Calculated properties

| crystal | space group | case | functional | remark | result | experimental value |
|---|---|---|---|---|---|---|
| B11 AgTi | - | (001) facet | r²SCAN | - | surface energy γ 1.25 J/m² | - |
| TiBaSi₃O₉ | P6̄c2 | (101̄0) facet | r²SCAN | may be polar | surface energy γ 1.45 J/m² | - |
| In₂GeS₄ | C2/m | - | HSE06 with spin-orbit coupling where it matters, averaged at 300 K, over all directions | - | ⟨m_h*⟩ (HSE06) 0.43 m₀ | - |
| ordered Sc₄.₅Al₁.₅N | P3̄m1 | - | r2SCAN, from the optical spectrum | - | plasma frequency of the conduction electrons 2.20 eV | - |
| PdCaLi | Pnma | - | r2SCAN, for the best-conducting or the mean polarisation | - | lowest plasmon energy (best-conducting or mean polarization) 9.06 eV | - |
| CdDyKTe₃ | Cmcm | - | r2SCAN+rVV10 | 4f moments left out | magnetization M 0.00 μB per atom | - |
| ilmenite-type lithium metaarsenate | - | element: Li | r2SCAN+rVV10, harmonic | - | min ω_opt(Γ) (r2SCAN, < 0 if imaginary) 206 cm⁻¹; highest Γ-point phonon frequency without LO-TO splitting (r2SCAN) 746 cm⁻¹; lowest cell-doubling phonon frequency (r2SCAN, negative if imaginary) 53 cm⁻¹; r2SCAN imaginary soft-mode frequency (most negative value, 0 if none) 0 cm⁻¹; maximum phonon wavenumber at the r2SCAN level 785 cm⁻¹; mean vibrational frequency from the r²SCAN functional 448 cm⁻¹ | - |
| Nb₃ScC₄ | Cmmm | - | r²SCAN | - | modulus of rigidity (G) 205 GPa; tensile modulus 492 GPa | - |
| SrSb₂ | P2₁/m | - | r2SCAN+rVV10 | - | theoretical density 5.76 g/cm³; energy above the convex hull of competing phases -9 meV atom⁻¹; cohesive energy E_c 3.33 eV per atom; DOS at the Fermi level 0.03 per eV per atom | - |
| MnCuCl₃ | R3̄ | temperature: 300 | Boltzmann equation in the hybrid HSE06+D3 | - | average phonon linewidth as a percentage of frequency at 300 K from a BTE calculation at the HSE06 level 7.67 %; ratio of coherences' conductivity κ_C to total lattice thermal conductivity at 300 K (Boltzmann equation, HSE06) 10.49 % | - |
| Na2CuFeO4 | P2/m | - | r2SCAN+U | - | average volume per atom 10.7 Å^3/atom | - |
| LiBO2 | I-42d | - | r2SCANh | - | theoretical minimum vertical gap between the valence and conduction bands 9.17 eV; theoretical density 2.92 g/cm³; energy above the convex hull of competing phases -29 meV atom⁻¹ | LiBO2 (P21/c): optical gap = 7.56 eV (vacuum-UV transmission cutoff); LiBO2 (phase not stated): density = 2.18 g/cm³ (298 K, monoclinic) |
| InHf | R3̄m | (022̄1) facet | r²SCAN | - | surface energy γ 1.20 J/m² | - |
| GaZnAgS₃ | Cm | temperature: 300 | Boltzmann equation in PET-MAD, on a structure that the potential relaxed and DFT didn't | - | relative coherence contribution to the lattice thermal conductivity at 300 K (BTE, machine-learned potential) 4.00 %; τ_4ph⁻¹/τ_tot⁻¹ for heat-carrying phonons at T = 300 K (machine-learned potential, Boltzmann equation) 22.0 %; phonon MFP at 50% of cumulative κ_L at 300 K from the Boltzmann transport equation with an MLIP 30.9 nm; aa component of the lattice thermal conductivity tensor at 300 K (phonon Boltzmann equation, ML interatomic potential) 2.17 W m⁻¹ K⁻¹; lattice thermal conductivity along the b axis at 300 K from the Boltzmann transport equation with a machine-learning potential 2.63 W m⁻¹ K⁻¹; phonon thermal conductivity along the c axis at 300 K from the BTE with an ML potential 2.26 W m⁻¹ K⁻¹ | - |
| AgCu₇ | Fm3̄m | - | r2SCAN, from the optical spectrum | - | plasma frequency of the conduction electrons 8.69 eV | - |
| K2ZrSi3O9 | P63/m | - | r²SCAN | - | average volume per atom 14.2 Å^3/atom | volume = 14.14 Å³/atom (diffraction) |
| Bi₅Sn₂Ba₄ | P2/m | (100) facet | r2SCAN+rVV10 | - | E_vac − E_F 3.90 eV | - |
| Zn₃Pd₅Sr₄ | Pm | - | r²SCAN | - | modulus of rigidity (G) 23 GPa; tensile modulus 62 GPa | - |
| Sc₂TeS₂ | Immm | - | HSE | - | theoretical energy gap 1.61 eV | - |
| Ca₄SbAsO | I4mm | - | HSE | - | theoretical energy gap 1.82 eV | - |
| CaPbTi2O6 | Amm2 | - | GGA-PBEsol | - | modulus of rigidity (G) 46 GPa; tensile modulus 117 GPa | - |
| Ba3Ti3O8 | C2/m | - | Meep, on r2SCAN | - | wire grid polarizer contrast ratio at 248 nm 24.9 dB; wire-grid transmission for the passed polarisation at 248 nm 48 % | - |
| ZrMg₂O₄ | P4₁22 | - | r²SCAN | - | modulus of rigidity (G) 73 GPa; tensile modulus 188 GPa | - |
| Au₄La₃Ca₃ | Amm2 | - | r²SCAN | - | theoretical density 7.69 g/cm³; energy above the convex hull of competing phases 13 meV atom⁻¹; cohesive energy E_c 3.91 eV per atom; DOS at the Fermi level 0.90 per eV per atom | - |
| ZnIn2GeN4 | Pmn21 | temperature: 300 | r²SCAN | - | κ_L along the highest-κ direction at 300 K (r2SCAN, BTE) 36.83 W m⁻¹ K⁻¹; mean κ_lat at 300 K with no phonon–isotope scattering (r2SCAN phonon BTE) 34.59 W m⁻¹ K⁻¹; relative weight of four-phonon processes in the scattering of heat-conducting phonons at 300 K (r2SCAN Boltzmann transport) 4.0 %; κ-weighted median phonon MFP (r2SCAN, BTE, 300 K) 259.8 nm; aa component of the lattice thermal conductivity tensor at 300 K (BTE with r2SCAN force constants) 32.15 W m⁻¹ K⁻¹; κ_L along b at 300 K (r2SCAN, phonon BTE) 31.81 W m⁻¹ K⁻¹ | - |
| TeSe₂ | C2 | - | r²SCAN | - | theoretical Kane energy E_P of the lowest direct interband transition 2.65 eV | - |
| YMgIn | P-62m | - | GGA-PBEsol | - | ρ(300 K) 40.0 μΩ·cm | - |
| GaInCuAgTe₄ | I4̄ | (102) facet | r²SCAN | - | surface energy γ 0.35 J/m² | - |
| USrBa₂O₆ | P2₁/c | - | r²SCAN | - | theoretical energy gap 2.51 eV | - |
| Cu₂Pd₃La₂ | Cmcm | - | r²SCAN | - | theoretical energy gap 0.00 eV | - |
| RbAs | P212121 | - | r2SCAN+rVV10 | - | bulk modulus B 18 GPa | - |
| AlNa₃P₂ | Ibam | - | HSE | - | 300 K lattice thermal conductivity (LTC) along a from the Peierls–Boltzmann equation using HSE06 1.11 W m⁻¹ K⁻¹; lattice thermal conductivity along the b axis at 300 K from the Boltzmann transport equation with HSE06 1.22 W m⁻¹ K⁻¹; lattice part of the thermal conductivity parallel to c at 300 K (Boltzmann transport theory, HSE06 hybrid DFT) 1.76 W m⁻¹ K⁻¹; MFP below which phonons contribute 50% of κ_lat at 300 K (HSE06, BTE) 2.6 nm; directionally averaged lattice thermal conductivity κ_L of the isotopically pure crystal at 300 K from the HSE06 phonon BTE 1.37 W m⁻¹ K⁻¹; relative contribution of four-phonon processes to the scattering of heat-carrying modes at 300 K, from the Boltzmann transport equation with HSE06 19.8 % | - |